Task: estimate the r²SCAN+SOC result for SrN in C2/m.
Answer: volume per atom 21.4 Å³/atom

Task: estimate the MS1 result for Pt2NiIn in P4/mmm, #123.
Answer: volume per atom 14.9 Å³/atom

Q: What does DFT (PBEsol) give for Al2Si2AsP in Cm, #8?
A: The volume per atom is 21.2 Å³/atom.

Q: What does MACE-MPA-0 (machine-learned potential) give for Na2TlNbO4 in I-42m, #121 (under biaxial strain of -2% in the (001) plane) (remark: doubtful: it relaxed to a cell whose proportions differ from the given one's by over 8%)?
A: The volume per atom is 18.2 Å³/atom.

Q: What does r²SCAN+D3(BJ) give for Ga2O3 in R-3, #148?
A: The volume per atom is 10.1 Å³/atom.
When Ga2O3 (C2/m) is measured, the volume is 10.44 Å³/atom (273 K, diffraction).

Q: What does DFT (PBEsol) give for Sr3In in P4/mmm, #123?
A: The volume per atom is 42.2 Å³/atom.

Task: estimate the SevenNet-0 (machine-learned potential) result for CoNi2 in I4/mmm, #139 (under biaxial strain of +0.5% in the (001) plane).
Answer: volume per atom 10.9 Å³/atom

Q: What does MACE-MPA-0 (machine-learned potential) give for MgZn2WAs4 in I-42m?
A: The volume per atom is 24.5 Å³/atom.

Task: estimate the r²SCAN+D3(BJ)-ATM result for CuGaC4N4 in P-43m, #215.
Answer: volume per atom 19.5 Å³/atom

Task: estimate the r2SCAN meta-GGA result for ScW2Al4 in I4/mmm.
Answer: volume per atom 16.5 Å³/atom

Task: estimate the rVV10 result for Sn2ZrS3Te3 in P3m1, #156.
Answer: volume per atom 28.0 Å³/atom

Q: What does r2SCAN meta-GGA give for ordered ZnS0.5Se0.5 in I-42d, #122?
A: The volume per atom is 21.1 Å³/atom.

Q: What does DFT (PBEsol) give for SrIrCuZn in R3m (-1.5% uniaxial strain along [1-100])?
A: The volume per atom is 20.6 Å³/atom.

Task: estimate the HSE06 hybrid DFT result for Sr2Pt2Si3Ge3 in C2, #5.
Answer: volume per atom 19.5 Å³/atom

Q: What does HSE06 hybrid DFT give for ScNbO4 in Cmc21, #36 (under biaxial strain of +0.8% in the (001) plane)?
A: The volume per atom is 12.8 Å³/atom.

Q: What does r2SCAN meta-GGA give for HgNi in Pm-3m, #221 (under biaxial strain of -0.75% in the (001) plane)?
A: The volume per atom is 15.0 Å³/atom.
Experiment gives unstrained HgNi (P4/mmm) a volume of 13.99 Å³/atom (diffraction).